Computed values

Q: What does r2SCAN give for the (010) surface of K2Zn3O4 (space group C2/c)?
A: The surface formation energy is 0.56 J/m^2.

Task: estimate the r2SCAN result for the (101) surface of CaPdAs (space group Pnma).
Answer: surface formation energy 0.76 J/m^2

Task: estimate the r²SCAN+rVV10 result for orthorhombic Na2HPO3·5H2O (space group No. 31).
Answer: position of the hole polaron level relative to the valence band edge 4.00 eV and self-trapped hole (STH) binding energy 1.354 eV

Q: What does r²SCAN with spin-orbit coupling, ΔSCF give for monoclinic Mg2Ge3O8 (space group No. 12)?
A: The Stokes shift energy of trivalent antimony is 1.27 eV.

Q: What does the study of a defect (r²SCAN, against HSE06's band edges, with one trapped carrier's self-interaction removed) give for Mg(i) in triclinic Hf3ZrO8 (hafnium zirconium oxide) (space group No. 2)?
A: The E_form (mid-gap Fermi level, growth conditions favoring the defect) is 0.07 eV and the midgap interstitial formation energy E_form relative to the elemental phase is -0.46 eV.

Task: estimate the r²SCAN+rVV10 result for V(Al)^× in rhombohedral GaAlSb2 (gallium aluminum antimonide) (space group No. 160).
Answer: change in net spin moment caused by a single vacancy 0.00 μ_B

Q: What does r²SCAN+rVV10 give for monoclinic Bi2InS4I (space group No. 12)?
A: The bulk modulus K is 32 GPa.

Task: estimate the r2SCAN result for the (100) surface of Rh4Pt5 (space group I4/mmm).
Answer: surface formation energy 2.26 J/m^2

Task: estimate the r2SCAN result for orthorhombic Ag2ZnIn2S5 (silver zinc indium sulfide) (space group No. 20).
Answer: mean atomic volume 23.5 Å³/atom

Task: estimate the r2SCAN result for Na2NiO3 (space group C2/m).
Answer: shear modulus μ 74 GPa and modulus of elasticity 183 GPa

Task: estimate the r2SCAN result for the (110) surface of β1-Cu3Al (space group Fm-3m).
Answer: r2SCAN-calculated fluorine adsorption energy ΔE_F -1.083 eV

Task: estimate the r2SCAN result for orthorhombic Hf4Co2In5 intermetallic (space group No. 55).
Answer: magnetic moment 0.00 μB per atom

Q: What does r²SCAN+rVV10 give for monoclinic MnGe3S8F48 (space group No. 12)?
A: The bulk modulus K is 18 GPa.

Q: What does r²SCAN+U give for Sr8Y3BiCu8Nb4O32 (space group P1)?
A: The bulk modulus K is 124 GPa.

Q: What does r2SCAN give for Nb4Mo3Ru (space group Pmmm)?
A: The bulk modulus K is 231 GPa.

Task: estimate the HSE06 result for zinc-blende BeS (space group No. 216).
Answer: theoretical band-gap energy 4.09 eV
As measured, BeS (F-43m) has a band gap of 5.5 eV.

Q: What does HSE06 give for orthorhombic HfTi2N4 (hafnium titanium nitride) (space group No. 63)?
A: The theoretical band-gap energy is 0.00 eV.

Q: What does r²SCAN+rVV10 give for hexagonal Rb12O3Br5 (space group No. 189)?
A: The shear modulus μ is 6 GPa and the modulus of elasticity is 17 GPa.

Task: estimate the evGW0 result for monoclinic SrSiN2 (space group No. 14).
Answer: theoretical band-gap energy 4.81 eV
In the lab, it shows a band gap of 4.2 eV (powder, diffuse reflectance).

Q: What does r2SCAN give for orthorhombic ZnGaAlO4 (zinc gallium aluminum oxide) (space group No. 74)?
A: The shear modulus μ is 98 GPa and the modulus of elasticity is 253 GPa.

Task: estimate the r2SCAN result for monoclinic CdInF5 (cadmium indium fluoride) (space group No. 15).
Answer: formation enthalpy -2.62 eV/atom

Task: estimate the r2SCAN result for monoclinic BaSiP2 (space group No. 15).
Answer: magnetic moment 0.00 μB per atom

Task: estimate the B3LYP result for rhombohedral Cu8Al7BO16 (space group No. 166).
Answer: magnetic moment 0.00 μB per atom

Q: What does r2SCAN give for hexagonal InHf4N3 (indium hafnium nitride) (space group No. 194)?
A: The elongation of the Wulff shape is 1.03, the flatness of the equilibrium crystal shape is 1, the weighted surface energy of the Wulff shape is 1.86 J/m^2, the 5 nm particle formation energy is -1.310 eV/atom and the equilibrium crystal shape (ECS) sphericity Ψ is 0.94.